Within RPBE, NbO4Y (space group No. 13) (+1% biaxial strain in the (010) plane) is found to have a computed band gap of 3.28 eV. Measurements on unstrained NbO4Y (C2/c) find a band gap of 4.1 eV. Within MACE-MPA-0+D3(BJ) (machine-learned potential), fluorite-type SrCl2 (space group Fm-3m) (+2.25% shear strain between [110] and [001]) is found to have an energy relative to the unstrained cell of 0.444 meV/atom and a shear stress of 0.226 GPa. Within PBEsol, GeSiW (space group No. 107) (+2.25% shear strain between [100] and [001]) is found to have a mean distance to the nearest neighbour of 2.617 Å, a shortest distance from W to its first shell of neighbours of 2.612 Å and a longest distance from W to its first shell of neighbours of 2.728 Å. ordered CdS0.5Se0.5 (space group No. 129) was studied in LDA, where its formation energy equals -0.51 eV/atom. HfN3TiZr (space group No. 44) (-1.5% biaxial strain in the (001) plane) was studied in PET-MAD-S 1.6 (machine-learned potential), where its energy relative to the unstrained cell equals 7.200 meV/atom and its mean in-plane stress, positive in tension equals -7.011 GPa. Within revTPSS, La2FeAlO6 (space group P4/mmm) (at 12 GPa) is found to have a density of states within about 0.2 eV of the Fermi level of 0.235 states/eV per atom, a spin polarisation near the Fermi level of -60.10 % and a largest spin moment on one atom of 1.941 μB. Within PBE, cubic CoSe2 (space group Pa-3) (+2% uniaxial strain along [111], other dimensions held) is found to have a computed band gap of 0.00 eV. In experiments on unstrained CoSe2 (Pa-3), the band gap is 0 eV (a metal, no gap). Pb2NCl (space group R-3m) (at 1 GPa) was studied in r²SCAN, where its computed band gap equals 0.00 eV. CInSnV (space group No. 156) (at 1.5 GPa) was studied in PBEsol, where its magnetic moment equals 0.07 μB/atom. CuO (space group No. 131) (+0.8% biaxial strain in the (001) plane) was studied in r²SCAN, where its strain normal to the (001) plane equals -0.566 %. Within MACE-MPA-0 (machine-learned potential), Mn3ZnO4 (space group R-3m) is found to have a bulk modulus of 173 GPa. Within PET-OMAD-S+D3(BJ) (machine-learned potential), AsBa2Br2Cs (space group No. 187) is found to have an elastic constant C44 of 16.20 GPa. Within PET-OMAD-S+D3(BJ) (machine-learned potential), a two-dimensional crystal of Al4SSe2Te (+4% uniaxial strain in its plane, at right angles to a shortest lattice vector, other dimensions held) (remark: without LO-TO splitting) is found to have a highest zone-center phonon of 449 cm-1. Within LDA, ordered GaSb0.5As0.5 (space group No. 115) (-3% biaxial strain in the (100) plane) is found to have a volume of 23.9 Å³/atom. Within revPBE, 3C-Ag is found to have a density of states within about 0.2 eV of the Fermi level of 0.276 states/eV per atom, a mean Fermi velocity of 14.05 10⁵ m/s, a shear modulus (Hill average) of 26.54 GPa, a Young's modulus (Hill average) of 71.85 GPa, an elastic constant C11 of 97.38 GPa and an elastic constant C12 of 74.12 GPa. Experiment gives it a shear modulus of 30.3 GPa (293 K, isotropic aggregate), a Young's modulus of 83 GPa (bulk reference value), a C11 of 119 GPa (single crystal) and a C12 of 89.7 GPa (fcc, single crystal, 298 K). Within PET-OMat-S (machine-learned potential), Cu2NiSn (space group No. 216) (at 5 GPa) is found to have a volume of 13.4 Å³/atom. Experimentally, Cu2NiSn (Fm-3m) at ambient pressure has a volume of 13.26 Å³/atom (diffraction).